Calculated properties

HSE06 run on orthorhombic CoPt3Ni2V3 (space group Imm2) finished: calculated band gap = 0.0 eV
r2SCAN run on orthorhombic LaZn4Ga2 (space group Cmmm) finished: calculated band gap = 0.0 eV
r2SCAN run on monoclinic Cu4HfGeO8 (space group C2/m) finished: calculated band gap = 0.0 eV
HSE06 run on trigonal NaBaVF6 (space group P312), ε_biax = +0.5% in the (0001) plane finished: calculated band gap = 3.7 eV
PBEsol+SOC run on tetragonal Co3CuNi4 (space group P4/mmm) finished: calculated band gap = 0.0 eV
SOGGA run on TiGe3 (space group Cmcm) finished: calculated band gap = 0.0 eV
PBEsol run on Ni2Al3 (space group I4/mmm) finished: calculated band gap = 0.0 eV
WC run on orthorhombic TaIrSi (space group Pnma) finished: calculated band gap = 0.0 eV
r2SCAN run on scrutinyite (PbO2), at p = 4 GPa finished: calculated band gap = 0.0 eV; vs lab value: PbO2 (β, P42/mnm) at ambient pressure: optical gap = 1.7 eV
HSE06 run on tetragonal ordered AlP0.4As0.6 (space group I-4m2), at p = 1 GPa finished: calculated band gap = 2.1 eV
GLLB-SC run on wurtzite CdTe, ε_biax = +0.8% in the (10-10) plane finished: calculated band gap = 1.3 eV; vs lab value: CdTe (P63mc): band gap = 1.47 eV (film, UV-Vis absorption)
r2SCAN+D3(BJ) run on monoclinic C7H5P (space group Pc) finished: calculated band gap = 2.9 eV
PBEsol run on tetragonal Au2ZnSnS4 (space group I-42m) finished: calculated band gap = 0.0 eV
mBEEF run on orthorhombic CaTi2O4 (space group Cmcm) finished: calculated band gap = 0.0 eV
sX-LDA run on orthorhombic C4H6I2N2Zn (space group Cmcm), at p = 1 GPa finished: calculated band gap = 4.6 eV
PBEsol run on monoclinic V5Pd (space group C2/m), ε_biax = -2.25% in the (001) plane finished: calculated band gap = 0.0 eV
HLE17 run on monoclinic Y5ScSb6 (space group C2/m) finished: calculated band gap = 0.0 eV
HISS run on rhombohedral InGa6Sb7 (space group R3) finished: calculated band gap = 0.9 eV
TASK run on orthorhombic Cd3SSeTe (space group Imm2) finished: calculated band gap = 0.0 eV
HSEsol run on PbGe4O9 (space group C2), +3.6% uniaxial strain along [100], other dimensions held finished: calculated band gap = 5.1 eV
HSE06 run on monoclinic Pd3Se4 (space group C2/m), uniaxial [100] strain of -0.5% finished: calculated band gap = 0.0 eV
LDA run on monoclinic SiO2 (space group C2/m) finished: calculated band gap = 5.7 eV; vs lab value: SiO2 (amorphous, fused silica): band gap = 9.0 eV (298 K)
HISS run on monoclinic PtFePdNi (space group P2/m) finished: calculated band gap = 0.0 eV
optB88-vdW run on monoclinic C10H6O6 (space group C2/c), at p = 3 GPa finished: calculated band gap = 2.1 eV